CdMnCl4, two-dimensional (2D) nanosheet, +1.2% biaxial strain in its plane
functional: r²SCAN
net magnetic moment: 0.83 μB/atom

SnGeTi2O8 [#47], -0.8% uniaxial strain along [001]
functional: GGA-PBE
mean electron effective mass: 0.48 m_e

fluorite-type Al2Cu [#225]
functional: r2SCAN+D4
theoretical band gap: 0.00 eV
experiment: Al2Cu (Al2Cu type, I4/mcm): band gap = 0 eV (a metal, no gap)

GaIn2BN4 [#6]
functional: GGA-PBE
volume: 12.1 Å³/atom

YSbTeSe [R3m]
functional: DFT-LDA
volume: 28.0 Å³/atom

NaBiS2 (sodium bismuth disulfide) [#141]
functional: PBE+D3
formation energy: -0.81 eV/atom

Ru7Si4 [#187], on the lattice of Ni7Si4
functional: GGA-PBE
mean distance to the nearest neighbour: 2.295 Å
mean distance from the Ru site to its first shell of neighbours: 2.507 Å

YSc4N5 [C2/m]
functional: MACE-MPA-0 (machine-learned potential)
volume: 12.2 Å³/atom

ZrTaC2 [#166]
functional: GGA-PBEsol
lattice constant a: 3.211 Å
lattice constant c: 15.81 Å
density: 10.45 g/cm³
mean distance to the nearest neighbour: 2.254 Å

GeSb2Te4 [R-3m], +2% uniaxial strain along [1-100]
functional: DFT-LDA
volume: 28.9 Å³/atom

LaAuAl3 [I4mm], at 3 GPa
functional: DFT-LDA
density of states within about 0.2 eV of the Fermi level: 0.243 states/eV per atom

NaSnN [#186], -3% uniaxial strain along [0001]
functional: GGA-PBEsol
remark: without LO-TO splitting
highest zone-center phonon frequency: 522 cm-1

Ba2LaCu3O7 [Pmmm], +2% biaxial strain in the (001) plane
functional: PET-MAD-S 1.6 (machine-learned potential)
energy relative to the unstrained cell: 8.766 meV/atom
mean in-plane stress, positive in tension: 4.984 GPa

ScAlO3 (scandium orthoaluminate) [#15], at 8 GPa
functional: TPSS
theoretical band gap: 4.18 eV

Ni3Fe [#139], +1.2% biaxial strain in the (001) plane
functional: CHGNet 0.3.0 (machine-learned potential)
energy relative to the unstrained cell: 0.831 meV/atom
mean in-plane stress, positive in tension: 0.946 GPa

LiPdIn2 [#225]
functional: WC
volume: 17.7 Å³/atom

Zn2SeTe [#156], +3% uniaxial strain along [0001]
functional: r2SCAN+D3(BJ)
theoretical smallest direct gap: 0.796 eV
experiment: unstrained ZnSe0.5Te0.5 (alloy, F-43m): band gap = 2.12 eV

Y2Ni2BiSb [#160], +3% biaxial strain in the (0001) plane
functional: LAK
theoretical smallest direct gap: 1.157 eV

rock-salt LaSb [Fm-3m], +0.5% biaxial strain in the (001) plane
functional: GGA-PBE
lowest optical phonon at the zone centre (negative if imaginary): 113.2 cm⁻¹

GeSb2S2Te2 [#160]
functional: r2SCAN+rVV10
remark: without LO-TO splitting
highest zone-center phonon frequency: 243 cm-1

Mg2HfGeO6 [#146]
functional: HSEsol
theoretical band gap: 6.11 eV

Ga2AsSb [P-4m2], on the lattice of In2AsSb
functional: PET-OMAD-S+D3(BJ) (machine-learned potential)
shear modulus (Hill average): 26.49 GPa
Young's modulus (Hill average): 55.42 GPa
elastic constant C11: 58.27 GPa
elastic constant C12: -1.90 GPa
elastic constant C13: 5.89 GPa
elastic constant C33: 46.87 GPa

In4Se3S [P3m1]
functional: HSE06@PBE
theoretical band gap: 1.08 eV

Sr2MnGe2O8 [#100]
functional: PBE+U
theoretical gap between filled and empty bands at the mesh's k-points, which can be wider than the band gap (0 if under 0.1 eV): 1.20 eV

InGaAl2O6 [R3], +1% biaxial strain in the (0001) plane
functional: GGA-PBE
volume: 10.1 Å³/atom

SnSi4 [#8], +0.5% biaxial strain in the (010) plane
functional: HSE06@PBE
remark: doubtful: the k-points may have missed a band edge, or a crossing of bands
theoretical band gap: 0.79 eV

ZrCuPb [#194], +2.4% biaxial strain in the (0001) plane, other dimensions held
functional: GGA-PBE
mean distance to the nearest neighbour: 2.864 Å
shortest distance from Cu to its first shell of neighbours: 2.714 Å
longest distance from Cu to its first shell of neighbours: 2.714 Å

InAlN2 [#26], +2.4% biaxial strain in the (001) plane, other dimensions held
functional: GGA-PBE
energy relative to the unstrained cell: 16.24 meV/atom
mean in-plane stress, positive in tension: 8.025 GPa

WMoS4, sheet, +3% uniaxial strain in its plane, at right angles to a shortest lattice vector
functional: DFT-LDA
electron affinity: 4.43 eV

Ga2InC2 [#139]
functional: DFT-LDA
density of states within about 0.2 eV of the Fermi level: 0.427 states/eV per atom

gamma-Si3N4 [Fd-3m]
functional: WC
volume: 8.4 Å³/atom
experiment: Si3N4 (P63/m): volume = 10.42 Å³/atom (diffraction)

TaNbAsP [Imm2], +2% biaxial strain in the (001) plane
functional: r²SCAN
density of states within about 0.2 eV of the Fermi level: 0.162 states/eV per atom